Computed values

Within DFT (PBEsol), LiV₂O₅ (lithium vanadium oxide) (No. 62) is found to have a volume of 11.7 Å³/atom. As measured, it has a volume of 11.66 Å³/atom (diffraction).

Within DFT (PBE), MgZnO2 (P-6m2) is found to have a volume of 11.6 Å³/atom.

MgHg₄S₅ (magnesium mercury sulfide) (No. 82) was studied in DFT (r2SCAN), where its volume equals 25.4 Å³/atom.

Within DFT (PBE), NaInH4 (R-3m) is found to have a volume of 11.6 Å³/atom.

Cd4SSe2Te (Pmm2) was studied in optB88-vdW, where its volume equals 30.2 Å³/atom.

Within RPBE, Li₂TaNbO₆ (lithium tantalum niobium oxide) (No. 146) (+0.75% biaxial strain parallel to (101̄0)) is found to have a volume of 12.0 Å³/atom.

Within MACE-MPA-0 (machine-learned potential), intermetallic ScZrGa₂ (No. 47) is found to have a volume of 18.8 Å³/atom.

Dy₃Ni₆Si₂ (dysprosium nickel silicide) (No. 229) was studied in DFT (PBE), where its volume equals 15.2 Å³/atom.

Within MACE-MPA-0 (machine-learned potential), intermetallic AuMn (No. 129) (remark: not the ground state) is found to have a volume of 16.6 Å³/atom.

Within DFT (PBE), wurtzite ZnTe (P63mc) is found to have a volume of 29.3 Å³/atom. As measured, it has a volume of 27.59 Å³/atom (diffraction).

Mg₄MnO₅ (magnesium manganese oxide) (No. 166) was studied in MACE-MPA-0 (machine-learned potential), where its volume equals 10.1 Å³/atom.

Within PET-OMat-S (machine-learned potential), TaTi₂C₃ (tantalum titanium carbide) (No. 71) is found to have a volume of 10.6 Å³/atom.